Simulation summary

Compound; Symmetry; experiment; Method; Calculated smallest direct gap [eV]
Ba2SrV2O8; R-3m; -; DFT-HSE06; 5.663
beta-cristobalite silicon(IV) oxide; I-42d; SiO2 (P42/mnm): optical gap 8.75 eV (single crystal, 290 K, optical absorption threshold); DFT-HSE06; 7.587